{"formula": "TiSi₄C₅", "sg": "R3m, No. 160", "case": "under biaxial strain of +1% in the (0001) plane", "xc": "PET-MAD-S 1.6+D3(BJ) (machine-learned potential)", "cell volume per atom [Å^3/atom]": 11}
{"formula": "Ni₂YGe", "sg": "Pnma, No. 62", "xc": "GGA-PBE", "cell volume per atom [Å^3/atom]": 16}
{"formula": "InCuRbN₂", "sg": "P4̄m2, No. 115", "xc": "DFT-LDA", "cell volume per atom [Å^3/atom]": 19}
{"formula": "Ag₃Ni", "sg": "P4/mmm, No. 123", "xc": "PET-OMat-S (machine-learned potential)", "cell volume per atom [Å^3/atom]": 16}
{"formula": "B2 ZnTi", "sg": "Pm3̄m, No. 221", "xc": "GGA-PBEsol", "cell volume per atom [Å^3/atom]": 15}
{"formula": "ordered Ge₀.₂₅Si₀.₇₅", "sg": "Pmn2₁, No. 31", "case": "under biaxial strain of +1.5% in the (001) plane", "xc": "r²SCAN", "cell volume per atom [Å^3/atom]": 21}
{"formula": "BaGeF6", "sg": "R-3m", "case": "+0.8% biaxial strain in the (0001) plane", "xc": "TPSS", "cell volume per atom [Å^3/atom]": 14, "measured": "unstrained BaGeF6 (R-3m): volume 13.63 Å³/atom (diffraction)"}
{"formula": "InHF₂", "sg": "P4/mmm, No. 123", "case": "under biaxial strain of -2.4% in the (001) plane", "xc": "PBEsol+D3(BJ)", "cell volume per atom [Å^3/atom]": 15}
{"formula": "Re₃MoS₄Te₄", "sg": "R3m, No. 160", "case": "under biaxial strain of +1.5% in the (0001) plane", "xc": "GGA-PBE", "cell volume per atom [Å^3/atom]": 23}
{"formula": "PtHfS₄", "sg": "P2/m, No. 10", "case": "under biaxial strain of -1% in the (100) plane", "xc": "PET-MAD-S 1.6+D3(BJ) (machine-learned potential)", "cell volume per atom [Å^3/atom]": 20}
{"formula": "bcc Fe", "sg": "Im-3m", "case": "at 4 GPa", "xc": "EAM (force field)", "cell volume per atom [Å^3/atom]": 12, "measured": "Fe (Im-3m) at ambient pressure: volume 11.64 Å³/atom (10 K, diffraction)"}
{"formula": "tin dioxide", "sg": "P6₃/mmc, No. 194", "xc": "WC", "cell volume per atom [Å^3/atom]": 30, "measured": "SnO2 (P42/mnm): volume 11.91 Å³/atom (diffraction)"}
{"formula": "NbTaCN", "sg": "P3m1, No. 156", "case": "at p = 7.5 GPa", "xc": "PET-MAD-S 1.6 (machine-learned potential)", "cell volume per atom [Å^3/atom]": 11}
{"formula": "In₄CuAg", "sg": "I422, No. 97", "case": "under biaxial strain of -1% in the (110) plane", "xc": "SevenNet-l3i5 (machine-learned potential)", "cell volume per atom [Å^3/atom]": 22}
{"formula": "GaB₂Sb₃", "sg": "P3m1, No. 156", "xc": "PET-OMat-S (machine-learned potential)", "cell volume per atom [Å^3/atom]": 22}
{"formula": "rock-salt tin monoselenide", "sg": "Fm3̄m, No. 225", "xc": "r²SCAN", "cell volume per atom [Å^3/atom]": 27, "measured": "volume 27.27 Å³/atom (diffraction)"}